| formula | symmetry | system | measured | theory | remark | result |
|---|---|---|---|---|---|---|
| H₆Mg₂Ru | Fm-3m | under an applied pressure of 3 GPa | - | DD-RSH-CAM | doubtful: the k-points may have missed a band edge, or a crossing of bands | computed minimum direct energy gap 5.511 eV |
| CdSbO2F | P21/m | -2% uniaxial strain along [010] | - | HSE06+D3 | - | computed minimum direct energy gap 3.164 eV; harmonic mean of the directional hole effective masses 0.790 m₀; elastic strain energy 1.949 meV atom⁻¹; uniaxial stress (+ tensile, − compressive) -1.925 GPa |
| BiCu₂F₄S₂Sb | Amm2 | - | - | HSE06 hybrid DFT | - | computed minimum direct energy gap 3.156 eV; median ħω of optical transitions 6.743 eV |
| Ba₂S₆SrW | C2/m | - | - | revM06 | - | computed minimum direct energy gap 2.625 eV |
| Br₄Cl₂CsLiTe | C2 | under an applied pressure of 2 GPa | - | sX-LDA | - | computed minimum direct energy gap 3.017 eV |
| Pb₃STe₂ | Immm | under biaxial strain of -1.5% in the (010) plane | - | GLLB-SC | - | computed minimum direct energy gap 1.077 eV |
| AgAsF₆Rb₂ | Fm-3m | - | - | DFT-LDA | - | computed minimum direct energy gap 2.967 eV |
| BeCd₂HgS₄ | I-42m | - | - | HSE06 hybrid DFT | - | computed minimum direct energy gap 2.248 eV; median ħω of optical transitions 6.981 eV |
| Cs₃F₆Rh | C2/m | uniaxial [010] strain of -2% | - | HSE06 hybrid DFT | - | computed minimum direct energy gap 4.693 eV |
| β-indium(II) selenide | P6₃/mmc | [1-100]–[11-20] shear strain: +1.2% | InSe (P63/mmc): band gap 1.34 eV (as the energy of the lowest free exciton, at 17 K, by optical absorption, on a single crystal) | evGW@r2SCAN | - | computed minimum direct energy gap 1.552 eV |
| tribasic sodium phosphate (Na₃PO₄) | I-42m | - | - | HSE06 hybrid DFT | - | computed minimum direct energy gap 5.939 eV |
| C3H6N8 | P-1 | +2% biaxial strain in the (001) plane | - | HISS | - | computed minimum direct energy gap 5.973 eV |
| O3-NaO₂Sc | - | [0001]–[1-100] shear strain: +6.75% | - | HSE06 hybrid DFT | - | computed minimum direct energy gap 6.553 eV; elastic strain energy 9.069 meV atom⁻¹; shear stress σs 3.783 GPa |
| As₄GeSTe₆ | P-3m1 | - | - | DFT-LDA | - | computed minimum direct energy gap 0.410 eV |
| C10H5Cl2NO2 | P-1 | at 1 GPa | - | HSE06+D3 | - | computed minimum direct energy gap 3.853 eV |
| O₄STe | C2/c | - | - | HSE06+D3 | - | computed minimum direct energy gap 4.041 eV; harmonic mean of the directional hole effective masses 2.295 m₀ |
| ReSTe | F-43m | +1.5% uniaxial strain along [110] | - | SCAN0 | - | computed minimum direct energy gap 1.726 eV |
| triclinic bismuth orthoniobate | - | under biaxial strain of +0.5% in the (010) plane | BiNbO4 (P-1): optical gap 3.36 eV (at an unstated temperature, by diffuse reflectance, on a polycrystal) | HSE06 hybrid DFT | - | computed minimum direct energy gap 3.881 eV |
| C3H12GaN | R3m | at 4 GPa | - | HSE06+D3 | - | computed minimum direct energy gap 6.953 eV |
| Hg₄PbSeTe₄ | Imm2 | constrained to the CdHg₄SeTe₄ lattice | - | HISS+SOC | - | computed minimum direct energy gap 1.290 eV |
| Rb₃SbSeTe₃ | R3m | - | - | HSE06 hybrid DFT | - | computed minimum direct energy gap 1.686 eV; harmonic mean of the directional hole effective masses 1.096 m₀ |
| TlGeBiI6 | P312 | on the lattice of CsGeBiI6 | - | DFT (PBEsol) | - | computed minimum direct energy gap 1.907 eV |
| monoclinic CBr4 | C2/c | at 8 GPa | - | r2SCAN+rVV10 | - | computed minimum direct energy gap 2.496 eV |
| C2H5N3O3 | Cc | - | - | HISS | - | computed minimum direct energy gap 5.515 eV |
| tetradymite-type Bi2Te2Se | R-3m | +1.5% uniaxial strain along [1-100], other dimensions held | Bi2Te2Se (R-3m): band gap 0.3 eV (n-type) | optB88-vdW | - | computed minimum direct energy gap 0.208 eV |
| Pb3Sb2O8 | C2/m | +3% biaxial strain in the (001) plane | - | HSE06 hybrid DFT | - | computed minimum direct energy gap 3.304 eV |
| ordered AlTe₀.₅Se₀.₅ | P6₃mc | - | - | mTASK | - | computed minimum direct energy gap 3.636 eV |
| InO₃Si | P-31m | uniaxial [1-100] strain of -3% | - | TASK | - | computed minimum direct energy gap 3.700 eV |
| Zr4Pt4SnGeSi2 | Pm | +2.4% uniaxial strain along [001] | - | HSE06 hybrid DFT | - | computed minimum direct energy gap 1.449 eV; harmonic mean of the directional hole effective masses 0.415 m₀; elastic strain energy 6.807 meV atom⁻¹; uniaxial stress (+ tensile, − compressive) 4.606 GPa |
| Br | Cmce | at 2 GPa | - | HSE06+D3 | - | computed minimum direct energy gap 2.863 eV; harmonic mean of the directional hole effective masses 0.535 m₀ |
| ScIn2BN4 | R3m | - | - | CAM-B3LYP | - | computed minimum direct energy gap 4.800 eV |
| Ag₂LiS₃SeV | Cm | - | - | r2SCAN0 | - | computed minimum direct energy gap 2.483 eV |